At the PBE+U level, SrNbNi4O8 in P4/m shows a largest local spin magnetic moment μ_spin of 1.600 μB.

According to PBE+U, InFeO3 in R3c (FM ordering) has a largest local spin magnetic moment μ_spin of 4.178 μB.

At the DFT-r2SCAN level, tolbachite (CuCl2) shows a largest local spin magnetic moment μ_spin of 0.563 μB. Measurements on it find an ordered moment of 0.5 μB (for Cu, at 2 K, by neutron diffraction, on a powder).

At the PBE+U level, Ba4GdAs2P2 in Cmce shows a largest local spin magnetic moment μ_spin of 6.920 μB.